Calculated properties

formula & space group & system & theory & electron affinity [eV] & expt. \\
\hline
(010) In$_{3}$Al$_{2}$NP$_{4}$ surface & No. 8 & thickness t = 7.8 Å & HSE06 & 3.72 & - \\
(010) wurtzite-derived beryllium silicon nitride surface & - & thickness t = 8.6 Å & rSCAN & 2.74 & - \\
(010) ordered Hg$_{0.5}$Zn$_{0.5}$S surface & No. 33 & thickness t = 11.9 Å & HISS & 4.08 & - \\
(100) ordered Cd$_{0.25}$Zn$_{0.75}$O surface & No. 121 & thickness t = 9.4 Å & HSE06 & 5.77 & - \\
(010) Sr$_{2}$ZnGeN surface & No. 11 & thickness t = 3.8 Å & r²SCAN+D3(BJ)-ATM & 1.69 & - \\
(010) barium disilicide surface & No. 12 & thickness t = 6.3 Å & r2SCAN & 2.47 & BaSi2 (Pnma): electron affinity = 3.2 eV (film) \\
(100) CaTl$_{2}$Br$_{4}$ surface & No. 12 & thickness t = 18.3 Å & LDA & 3.25 & - \\
BiSbTe$_{3}$ & - & ultrathin sheet & SCAN & 4.45 & - \\
CaPS$_{3}$ & No. 148 & ultrathin sheet, 3L & r²SCAN+D4 & 3.94 & - \\
(010) RuPSe surface & No. 14 & thickness t = 5.9 Å & rev-vdW-DF2 & 4.86 & - \\
(010) thallium(III) selenide surface & No. 15 & thickness t = 9.4 Å & HSE06 & 3.78 & - \\
(10$\bar{1}$1) A-type yttrium oxide surface & - & thickness t = 22.1 Å & HSE06 & 1.08 & Y2O3 (Ia-3): electron affinity = 1.84 eV \\
(101) Ca$_{4}$InSb surface & No. 123 & thickness t = 8.6 Å & r²SCAN+SOC & 2.17 & - \\
ReSTe & No. 2 & ultrathin sheet, 1L nanosheet & TASK & 3.84 & - \\
(11$\bar{2}$0) lutetium oxyselenide surface & No. 164 & thickness t = 3.7 Å & PBEsol & 2.92 & - \\
(11$\bar{2}$0) BaIrGaO$_{6}$ surface & No. 149 & thickness t = 5.2 Å & PBEsol & 5.11 & - \\